Computed values

compound & symmetry & system & theory & remark & result & experimental value \\
\hline
Pt₇IrSi₈ & Pm, monoclinic & - & PBE & - & volume 15.2 A^3/atom & - \\
ordered InSb₀.₅As₀.₅ & P4̄m2, tetragonal & +1.5% uniaxial strain along [001] & MACE-MPA-0 (machine-learned potential) & without LO-TO splitting & highest phonon wavenumber at q = 0 (without LO–TO splitting) 197 1/cm & - \\
Hg₂NBr (bromide of Millon's base) & R3m, rhombohedral & at 2 GPa & PBE+D3(BJ) & - & volume 23.1 A^3/atom & - \\
hcp sodium & - & - & RPBE & - & density of states N(E) averaged over approximately EF ± 0.2 eV 0.471 states/eV per atom; mean carrier speed at the Fermi energy 10.52 10⁵ m/s; intraband plasma frequency ωp (isotropic average) 5.978 eV; unscreened plasma energy in the basal plane 5.978 eV; intraband plasma frequency ωp (E ∥ c) 5.978 eV; direction-averaged ρλ 14.10 10⁻¹⁶ Ω m² & Na (Im-3m): plasma energy = 5.91 eV (from optical plasma edge, core polarisation neglected), plasma energy = 5.7 eV (Drude fit to optical data) \\
ordered Cd₀.₅Zn₀.₅WO₄ & P2, monoclinic & - & MACE-MPA-0 (machine-learned potential) & - & GH 39.41 GPa; Young's modulus (Voigt–Reuss–Hill average) 106.3 GPa; Poisson's ratio from the Hill-averaged bulk and shear moduli 0.349; longitudinal wave velocity of the polycrystalline aggregate 4.772 km/s; polycrystalline transverse sound velocity 2.299 km/s; θD^el 331.5 K & - \\
HgZn5Se6 & Pm & -1% biaxial strain in the (001) plane & r2SCAN & - & distance from mercury to the furthest atom in its first coordination sphere 2.630 Å; out-of-plane strain normal to (001) 0.701 % & - \\
BiO2 & P42/mnm & +3.6% uniaxial strain along [001], other dimensions held & PET-OMat-S (machine-learned potential) & - & energy relative to the unstrained structure 15.09 meV atom⁻¹; uniaxial normal stress (compression negative) 8.062 GPa & - \\
PdRuSi₂ & Pmn2₁, orthorhombic & - & MACE-MPA-0 (machine-learned potential) & without LO-TO splitting & highest phonon wavenumber at q = 0 (without LO–TO splitting) 371 1/cm & - \\
half-Heusler AuMnSb & - & on the lattice of MnPtSb & PBEsol & - & density of states N(E) averaged over approximately EF ± 0.2 eV 0.497 states/eV per atom; mean carrier speed at the Fermi energy 4.709 10⁵ m/s; DOS spin polarization near EF -45.76 %; maximum site-projected spin moment 3.972 μ_B & unstrained AuMnSb (F-43m): ordered moment = 4.2 μB (for Mn) \\
TaNbC2 & P-6m2 & +0.8% biaxial strain in the (0001) plane & PBE & - & lattice constant a 3.742 Å; cell parameter along the c axis 4.414 Å; density 9.242 g/cc; nearest-neighbor distance averaged over all atoms 2.160 Å; minimum first-shell distance around C 2.160 Å; distance from carbon to the furthest atom in its first coordination sphere 2.207 Å & - \\
paraelectric lithium niobate & - & - & PBE & - & formation energy -2.59 eV atom⁻¹ & LiNbO3 (R3c): formation enthalpy = -1338 kJ/mol \\
Sn₂In₂Au & C2/c, monoclinic & - & r2SCAN & - & volume 25.0 A^3/atom & - \\